Computed values

GGA-PBE predicts that Al3 As2 Ga3 P1 Sb3 (P31m, No. 157) (P31m order with 33% unlike pairs) has a density of 4.429 g/cm³, a mean distance to the nearest neighbour of 2.514 Å, a lattice constant a of 7.240 Å and a lattice constant c of 13.81 Å. LDA predicts that cubic Laves phase ZrNi2 (at 3 GPa) has a density of states within about 0.2 eV of the Fermi level of 1.036 states/eV per atom. PBE+D3 predicts that Ge1 N2 Sn1 (Ima2, No. 46) (+1.5% biaxial strain in the (001) plane, other dimensions held) has a theoretical smallest direct gap of 1.505 eV. HSE06@PBE predicts that 8H-silicon carbide (P63mc, No. 186) (+1% biaxial strain in the (0001) plane) has a theoretical smallest direct gap of 3.888 eV. Experiment gives unstrained SiC (cubic, F-43m) a smallest direct gap of 6.0 eV (300 K). LDA predicts that HfTiVN3 (P3m1) has a volume of 9.5 Å³ per atom. GGA-PBEsol predicts that Cr1 Cu1 S4 Ti1 (Imma, No. 74) has a volume of 16.8 Å³ per atom. Tersoff (force field) gives Ge5 Si9 (R3m, No. 160) (-1.5% biaxial strain in the (10-10) plane) a volume of 20.5 Å³ per atom. MACE-MPA-0+D3(BJ) (machine-learned potential) gives LaAlO3 (lanthanum aluminate) (I4/mcm, No. 140) an energy relative to the Cmcm structure of -65.91 meV/atom. GGA-PBEsol predicts that fluorite-type AuGa2 has a volume of 18.8 Å³ per atom. Measurements on AuGa2 (Fm-3m) find a volume of 18.57 Å³/atom (diffraction). GW (G₀W₀@PBEsol) predicts that ScGaO3 (R3c) has a theoretical smallest direct gap of 5.657 eV. GGA-PBEsol gives O6 Re1 W1 (P4/mmm, No. 123) (at 6 GPa) a lattice constant a of 5.305 Å, a lattice constant c of 3.750 Å, a density of 7.332 g/cm³, a mean distance to the nearest neighbour of 1.862 Å, a shortest distance from O to its first shell of neighbours of 1.855 Å and a longest distance from O to its first shell of neighbours of 1.897 Å. r²SCAN gives Hf (Fm-3m) a density of states within about 0.2 eV of the Fermi level of 1.345 states/eV per atom, a mean Fermi velocity of 4.597 10⁵ m/s and an energy relative to the hcp structure of 84.01 meV/atom. GGA-PBE gives hcp silver a volume of 17.9 Å³ per atom. Experiment gives it a volume of 17.81 Å³/atom (diffraction). GGA-PBEsol gives NaPF6 (sodium hexafluorophosphate) (Fm-3m, No. 225) a lattice constant a of 7.818 Å, a density of 2.335 g/cm³ and a mean distance to the nearest neighbour of 1.708 Å. Experimentally, it has a = 7.61 Å (cubic) and a density of 2.369 g/cm³ (298 K). r²SCAN+rVV10 predicts that Si7 Sn1 (P-43m, No. 215) has a theoretical smallest direct gap of 0.360 eV. GGA-PBEsol gives Al2 Ga4 N8 Sc1 Y1 (I-4m2, No. 119) a hole mass (harmonic mean over directions) of 1.481 m_e.